Computed values

C54 titanium digermanide / PBEsol / V/N 15.5 Å³/atom; vs observed: volume = 15.97 Å³/atom (diffraction)
monoclinic HfCl4 (hafnium(IV) chloride) (P2/c) / LDA / V/N 24.1 Å³/atom; vs observed: volume = 27.35 Å³/atom (diffraction)
orthorhombic K2PtS2 (Immm) / PET-OMat-S (machine-learned potential) / V/N 25.0 Å³/atom; vs observed: volume = 23.82 Å³/atom (diffraction)
orthorhombic PbCrO4 (lead(II) chromate) (Cmmm) / PBEsol / V/N 11.7 Å³/atom; vs observed: PbCrO4 (P21/c): volume = 14.67 Å³/atom (diffraction)
monoclinic Co2InSb (P2_1) / PBEsol / V/N 15.1 Å³/atom
bct elemental tin (I4/mmm) / PET-OMAD-S (machine-learned potential) / V/N 26.1 Å³/atom; vs observed: volume = 29.51 Å³/atom (diffraction)
Ti4C2TeSe3 (Amm2) / optB88-vdW / V/N 20.9 Å³/atom
trigonal HfTe2 (hafnium(IV) telluride) (P-3m1) / LDA / V/N 27.4 Å³/atom
monoclinic NiCu3 (C2/m) / MACE-MPA-0 (machine-learned potential) / V/N 11.7 Å³/atom
ZrSnS2Se2 (P2/m) / PBE+D3(BJ) / V/N 23.8 Å³/atom
cubic ordered Cd0.75Hg0.25Te (P-43m) / Stillinger-Weber (force field) / V/N 33.9 Å³/atom
Sc2Al (P63/mmc) / MACE-MPA-0 (machine-learned potential) / V/N 21.2 Å³/atom